crystal  space group  system  method  remark  cell volume per atom [Å^3/atom]  observed
La2ScAlO6  P4/mmm  -  PBEsol  -  12  -
μ-Nb6Fe7  R-3m  -  MEAM (force field)  -  14  -
YCu4Al8  I4/mmm  biaxial ε_∥ = -1%, (100) plane  SevenNet-l3i5 (machine-learned potential)  -  15  -
MnFe2Co4Ni5  Pmm2  biaxial ε_∥ = +0.8%, (001) plane  MACE-MPA-0 (machine-learned potential)  -  11  -
YNbO4  P-4m2  -  PBE  -  12  YNbO4 (C2/c): volume = 12.22 Å³/atom (diffraction)
MoRu9  P-6m2  -  r2SCAN  -  14  -
CdGeNAs  P3m1  -  PBE  -  20  -
Ir6PbGe  P-6m2  -  PBE  doubtful  16  -
Y2InGaO6  P-6m2  under 16 GPa pressure  PET-OMAD-S (machine-learned potential)  -  12  -
ordered HgSe0.8Te0.2  I-4m2  -  Stillinger-Weber (force field)  -  29  -
TaVC2  P4/mmm  -  SevenNet-0 (machine-learned potential)  -  10  -
SnSi5  P3m1  -  PET-MAD-S 1.6 (machine-learned potential)  -  22  -
GePbCSn  Pmm2  under 4.5 GPa pressure  PBEsol  -  22  -
scheelite-type CaMoO4  I41/a  -  PET-MAD-S 1.6 (machine-learned potential)  -  13  volume = 12.98 Å³/atom (diffraction)
AuBiSe2  P3m1  under 4 GPa pressure  PBE  -  28  -
TiSn2S3Se3  P3m1  -  PET-OMat-S+D3(BJ) (machine-learned potential)  -  23  -